DFT results

## CoAgSi2 (Pmn21), on the lattice of CoCuSi2
PBEsol results
calculated band gap: 0.00 eV

## macedonite (PbTiO3)
r²SCAN results
calculated band gap: 2.04 eV

## ordered W0.5Mo0.5O3 (Pc), +2.4% shear strain between [001] and [010]
HSE06@PBE results
calculated band gap: 3.35 eV

## cubic SrSnO3
PBE results
calculated band gap: 0.95 eV
measured: SrSnO3 (Pnma): optical gap = 3.88 eV (298 K, direct allowed, undoped sample, UV-visible absorption)

## CdI2-type NiO2, -0.75% biaxial strain in the (0001) plane
GW (G₀W₀@PBE) results
calculated band gap: 1.58 eV

## SrRuO3 (I4/mcm), +1.6% biaxial strain in the (001) plane
LDA results
calculated band gap: 0.00 eV
measured: unstrained SrRuO3 (Pnma): band gap = 0 eV (a metal, no gap)

## LiBi2NbO6 (Pm), +3% biaxial strain in the (010) plane
HSE06@PBE results
calculated band gap: 3.56 eV

## GaAl2N3 (Cm), Cm order with 39% unlike pairs
PBE results
calculated band gap: 3.10 eV
measured: GaAl2N3 (alloy, P63mc): band gap = 4.87 eV (film, optical transmittance and reflectance)

## Sb3N5 (Cmcm), +2.4% uniaxial strain along [001]
PBEsol results
remark: doubtful: the gap is so narrow that the bands may be crossed or inverted
calculated band gap: 0.10 eV

## PbSi4C4Sn (Imm2)
r2SCAN+rVV10 results
calculated band gap: 0.00 eV

## Ga4Se3S (P3m1)
HSE06@PBE results
calculated band gap: 1.87 eV

## ThAu2 (P6/mmm), at 6 GPa
AM05 results
calculated band gap: 0.00 eV

## Cs4TiSnCl12 (P4/mmm)
AM05 results
calculated band gap: 2.32 eV

## ZrSiO4 (Cmmm)
HSE06 results
calculated band gap: 3.09 eV
measured: ZrSiO4 (amorphous): band gap = 6.0 eV

## HfS2 (P-3m1), on the lattice of HfSe2
r²SCAN results
calculated band gap: 1.74 eV
measured: HfS2 (P-3m1): band gap = 1.96 eV (n-type)

## zinc blende BP (F-43m)
GLLB-SC results
calculated band gap: 1.82 eV
measured: band gap = 2.0 eV (adamantine, 300 K)